Computed values

| Formula | Space group | System | Method | Remark | Calculated band gap [eV] | expt. |
|---|---|---|---|---|---|---|
| Ge₂Pb₃C₃Sn₂ | R3m | - | r2SCAN | - | 0.00 | - |
| α-Li₃N | - | - | GW (G₀W₀@PBE) | - | 1.68 | band gap 2.2 eV (300 K) |
| SnGeBi₄Te₈ | - | 2D sheet | HSE06 | - | 0.98 | - |
| Mg2SnSiO6 | R3 | +3% uniaxial strain along [0001], other dimensions held | HSE06@PBE | - | 5.24 | - |
| MgZnIn4O8 | F-43m | - | rSCAN | - | 2.01 | - |
| MgZnO2 | R-3m | -1.5% biaxial strain in the (0001) plane | BLYP | - | 2.50 | MgZnO2 (alloy, P63mc): band gap 4.5 eV (film) |
| ordered In₀.₂Ga₀.₈N | Imm2 | - | HSE06@PBE | - | 1.94 | In0.2Ga0.8N (alloy, P63mc): band gap 2.66 eV (film, 45 nm, band-edge photoluminescence peak) |
| CdHgSe2 | P3m1 | -1.2% uniaxial strain along [1-100] | r2SCAN | doubtful: so small a gap may close between the k-points | 0.08 | - |
| In2VCS | P-6m2 | - | HSE06 | - | 0.00 | - |
| delta-H₃AlO₃ | - | - | PBE0@PBE | - | 8.36 | - |
| GeBiSbTe₄ | I-4m2 | - | HSE06 | - | 0.00 | GeBiSbTe4 (trigonal, R-3m): band gap 0.2 eV |
| GeSc2Te4 | I-4m2 | - | PBE | - | 0.23 | - |